Crystal & Symmetry & Case & Functional & Remark & Result & measured \\
\hline
NaAgTa2N4 & P1 & at 4 GPa & PBEsol & - & m$_{h}$* (harmonic average over directions) 1.228 mₑ & - \\
Cs$_{4}$KCuO$_{2}$Te & P4/mmm, No. 123 & constrained to the Cs$_{4}$KCuO$_{2}$Se lattice & r2SCAN & - & Voigt–Reuss–Hill shear modulus 7.75 GPa; isotropic Young's modulus in the Voigt–Reuss–Hill (VRH) scheme 21.04 GPa; c$_{11}$ 42.91 GPa; c$_{12}$ 10.62 GPa; c$_{13}$ 16.09 GPa & - \\
Ru7Pt & P-6m2 & - & MACE-MPA-0 (machine-learned potential) & without LO-TO splitting & maximum zone-center phonon frequency (no LO-TO splitting) 223 cm⁻¹ & - \\
ordered AgSn$_{0.5}$Si$_{0.5}$Te$_{2}$ & Fmm2, No. 42 & - & HSE06 & doubtful & computed E$_{g}$ 0.49 eV & - \\
CuAgPO$_{3}$ & Pc, No. 7 & - & PBEsol & - & mean P-site bond distance (CN = 6) 2.092 Å & - \\
ordered MgSe$_{0.125}$Te$_{0.875}$ & Fmm2, No. 42 & - & r2SCAN & - & conduction-band effective mass 0.22 mₑ & - \\
scheelite-type CaSeO$_{4}$ & - & - & AM05 & - & m$_{h}$* (harmonic average over directions) 6.441 mₑ & - \\
Au$_{2}$Pb & Fm-3m, No. 225 & - & SCAN & - & DOS near E$_{F}$ (about ±0.2 eV) 0.403 states/eV per atom; ⟨v$_{F}$⟩ 9.700 10⁵ m/s & - \\
Na$_{2}$ScCrO$_{4}$ & P2/m, No. 10 & - & PBEsol & - & E$_{form}$ -2.42 eV atom⁻¹ & - \\
ordered LuSe$_{0.8}$S$_{0.2}$ & I4/mmm, No. 139 & biaxially strained by -2% in the (001) plane & r2SCAN & - & lattice parameter a 3.817 Å; lattice constant c 29.01 Å; crystallographic density D$_{x}$ 9.611 g/cc; average distance from each atom to its closest neighbor 2.691 Å; distance from lutetium to the closest atom in its first coordination shell 2.560 Å; longest Lu bond length in the first coordination shell 3.192 Å & - \\
HfZrCuNiSn$_{4}$ & Pmm2, No. 25 & - & MACE-MPA-0 (machine-learned potential) & - & E$_{form}$ -0.33 eV atom⁻¹ & - \\
Zr2Al3 & Fdd2 & -2% biaxial strain in the (001) plane & PET-MAD-S 1.6 (machine-learned potential) & - & strain energy E$_{s}$ 10.71 meV atom⁻¹; average in-plane stress (σ$_{xx}$ + σ$_{yy}$)/2 (tensile > 0) -4.788 GPa & - \\
MgPbSSe & P-6m2, No. 187 & +1.6% (0001) biaxial strain, out-of-plane dimension fixed & LDA & - & strain energy E$_{s}$ 4.396 meV atom⁻¹; average in-plane stress (σ$_{xx}$ + σ$_{yy}$)/2 (tensile > 0) 2.102 GPa & - \\
GeF$_{4}$ & I-43m, No. 217 & - & AK13 & - & photon energy at which the absorption coefficient reaches 10 μm⁻¹ 8.192 eV; optical reflectivity at a wavelength of 589 nm 1.751 %; n at 589 nm 1.305; absorption index k at 589 nm 0.000; n at 193 nm 1.388; absorption index k at 193 nm 0.000 & - \\
TiMnCoSn & F-43m, No. 216 & - & BEEF-vdW & without LO-TO splitting & maximum zone-center phonon frequency (no LO-TO splitting) 260 cm⁻¹ & - \\
ordered Ti$_{2}$Al$_{0.5}$Ga$_{0.5}$ & Cmmm, No. 65 & - & r2SCAN & - & DOS near E$_{F}$ (about ±0.2 eV) 0.545 states/eV per atom & - \\
Zr$_{2}$Ta$_{2}$NbCo & C2/m, No. 12 & - & PET-OMat-S (machine-learned potential) & - & Voigt–Reuss–Hill shear modulus 54.95 GPa; isotropic Young's modulus in the Voigt–Reuss–Hill (VRH) scheme 147.2 GPa; Poisson's ratio (Voigt–Reuss–Hill average) 0.339; longitudinal sound velocity v$_{l}$ (polycrystalline) 4.689 km s⁻¹; shear sound speed (polycrystalline) 2.314 km s⁻¹; Debye characteristic temperature from elastic data 291.0 K & - \\
Mn$_{5}$Mo$_{2}$ & I4/mmm, No. 139 & - & HSE06 & doubtful & cell volume per atom 16.9 Å3/atom & - \\
MoTi2NbN4 & R3m & - & SevenNet-0 (machine-learned potential) & - & cell volume per atom 10.2 Å3/atom & - \\
ordered HfSe$_{1.25}$S$_{0.75}$ & Pm, No. 6 & Pm-type order, 33% pairs of dissimilar atoms & HSE06+D3 & - & computed E$_{g}$ 1.15 eV & - \\
Li$_{3}$SbO$_{4}$ & P-43n, No. 218 & - & MACE-MPA-0 (machine-learned potential) & - & cell volume per atom 11.6 Å3/atom & Li3SbO4 (P2/c): volume = 9.49 Å³/atom (293 K, diffraction) \\
ReCr8 & I4/mmm & - & TM & - & DOS near E$_{F}$ (about ±0.2 eV) 0.774 states/eV per atom & - \\
ordered RbMg$_{0.5}$Cd$_{0.5}$F$_{3}$ & Fm-3m, No. 225 & biaxially strained by +1% in the (001) plane & PBEsol & - & conduction-band effective mass 0.51 mₑ & - \\
O3-NaCoO2 & R-3m & -0.5% uniaxial strain along [1-100] & GLLB-SC & doubtful & conduction-band effective mass 1.40 mₑ & - \\